Simulation summary

DFT-PBEsol run on TiBiSe2 (P-6m2) finished: volume = 23 Å³ per atom
DFT-r2SCAN run on Cd2Sn2PAs3 (C2) finished: volume = 28 Å³ per atom
DFT-PBEsol run on MnGa3 (P42/mnm) finished: volume = 16 Å³ per atom
PET-OMat-S+D3(BJ) (machine-learned potential) run on Cs2GeI4 (I4/mmm) finished: volume = 47 Å³ per atom
SevenNet-l3i5 (machine-learned potential) run on Zr2Co2Au (P4/mbm) finished: volume = 17 Å³ per atom
DFT-r2SCAN run on AlTiSiN (P63mc) finished: volume = 12 Å³ per atom
DFT-PBEsol run on NbMnAs (P-62m) (remark: not the ground state) finished: volume = 14 Å³ per atom
DFT-PBEsol run on strontium metavanadate (SrV2O6) (C2/c) finished: volume = 18 Å³ per atom; vs experiment: SrV2O6 (Pnma): volume = 12.49 Å³/atom (diffraction)